First-principles data

ZrRuN2 (R-3m) by GGA-PBEsol => a 3.286 Å, c-axis lattice parameter 13.26 Å, theoretical density 8.849 g/cm^3, average nearest-neighbor distance 2.173 Å, minimum first-shell coordination distance d_min of Ru 2.148 Å, longest Ru–X distance (X = first-shell neighbor) 2.148 Å
TiSnBa2O6 (No. 123), (110)-plane biaxial strain: +1.5% by GGA-PBEsol => a 5.748 Å, c-axis lattice parameter 4.134 Å, theoretical density 6.534 g/cm^3, average nearest-neighbor distance 2.180 Å, minimum first-shell coordination distance d_min of Sn 2.064 Å, longest Sn–X distance (X = first-shell neighbor) 2.113 Å
Ge3Si5 (No. 8), under 6 GPa by r²SCAN => a 14.22 Å, unit-cell edge length b 3.811 Å, c-axis lattice parameter 6.590 Å, theoretical density 3.759 g/cm^3, average nearest-neighbor distance 2.329 Å, minimum first-shell coordination distance d_min of Ge 2.338 Å
Sn2Ge3Se5 (No. 12), (001)-plane biaxial strain: -2% by GGA-PBEsol => a 13.19 Å, unit-cell edge length b 3.953 Å, c-axis lattice parameter 10.04 Å, theoretical density 6.208 g/cm^3, average nearest-neighbor distance 2.779 Å, minimum first-shell coordination distance d_min of Sn 2.865 Å
Ni3Co2Si10 (No. 71) by GGA-PBEsol => a 3.777 Å, unit-cell edge length b 5.336 Å, c-axis lattice parameter 18.89 Å, theoretical density 5.014 g/cm^3, average nearest-neighbor distance 2.288 Å, minimum first-shell coordination distance d_min of Ni 2.300 Å
beta-SbO2, uniaxial strain ∥ [100]: -1.5% by GGA-PBEsol => a 11.89 Å, unit-cell edge length b 4.890 Å, c-axis lattice parameter 5.419 Å, theoretical density 6.707 g/cm^3, average nearest-neighbor distance 2.002 Å, minimum first-shell coordination distance d_min of Sb 1.989 Å [expt.: SbO2 (C2/c): a = 12.061, b = 4.836, c = 5.383 Å (single crystal, single-crystal X-ray diffraction, on the paper's own axes); unstrained SbO2 (cervantite, Pna21): density 6.64 g/cm³]
NiCo4Rh (No. 156) by GGA-PBEsol => a 2.517 Å, c-axis lattice parameter 12.12 Å, theoretical density 9.924 g/cm^3, average nearest-neighbor distance 2.448 Å, minimum first-shell coordination distance d_min of Rh 2.517 Å, longest Rh–X distance (X = first-shell neighbor) 2.593 Å
Rb2ClBr (No. 123), (001)-plane biaxial strain: +1.5% by GGA-PBE => a 4.160 Å, c-axis lattice parameter 8.175 Å, theoretical density 3.361 g/cm^3, average nearest-neighbor distance 3.563 Å, minimum first-shell coordination distance d_min of Cl 3.544 Å, longest Cl–X distance (X = first-shell neighbor) 3.544 Å
Ni3Pt2Fe4Mn (No. 6) by GGA-PBE => a 6.356 Å, unit-cell edge length b 2.666 Å, c-axis lattice parameter 7.719 Å, theoretical density 11.09 g/cm^3, average nearest-neighbor distance 2.526 Å, β angle of the conventional unit cell 104.8 degrees
SnCdO2 (No. 129) by r²SCAN+rVV10 => a 4.009 Å, c-axis lattice parameter 7.894 Å, theoretical density 6.886 g/cm^3, average nearest-neighbor distance 2.225 Å
ZnCdSeTe (No. 156), (0001)-plane biaxial strain: +0.5% by GGA-PBEsol => a 4.285 Å, c-axis lattice parameter 7.107 Å, theoretical density 5.647 g/cm^3, average nearest-neighbor distance 2.593 Å, minimum first-shell coordination distance d_min of Te 2.628 Å, longest Te–X distance (X = first-shell neighbor) 2.748 Å
SnHf2MoS8 (P3m1), at 8 GPa by PBE+D3(BJ) => a 3.426 Å, c-axis lattice parameter 21.23 Å, theoretical density 6.373 g/cm^3, average nearest-neighbor distance 2.476 Å, minimum first-shell coordination distance d_min of Sn 2.499 Å, longest Sn–X distance (X = first-shell neighbor) 2.505 Å
NbPb2AlO6 (No. 25) by GGA-PBE => a 3.958 Å, unit-cell edge length b 7.883 Å, c-axis lattice parameter 4.067 Å, theoretical density 8.250 g/cm^3, average nearest-neighbor distance 2.040 Å
Sn2Ti2S7Se (No. 156), uniaxial strain ∥ [1-100]: +1.2% by PBE+D3(BJ) => a 3.571 Å, c-axis lattice parameter 23.09 Å, theoretical density 4.174 g/cm^3, average nearest-neighbor distance 2.506 Å, minimum first-shell coordination distance d_min of Ti 2.420 Å, longest Ti–X distance (X = first-shell neighbor) 2.610 Å
Sn2CGe (No. 186), (0001)-plane biaxial strain: +2% by GGA-PBEsol => a 3.976 Å, c-axis lattice parameter 13.12 Å, theoretical density 5.955 g/cm^3, average nearest-neighbor distance 2.329 Å, minimum first-shell coordination distance d_min of C 2.196 Å, longest C–X distance (X = first-shell neighbor) 2.371 Å
TaBiBa2O6 (No. 123) by GGA-PBE => a 4.321 Å, c-axis lattice parameter 8.697 Å, theoretical density 7.779 g/cm^3, average nearest-neighbor distance 2.271 Å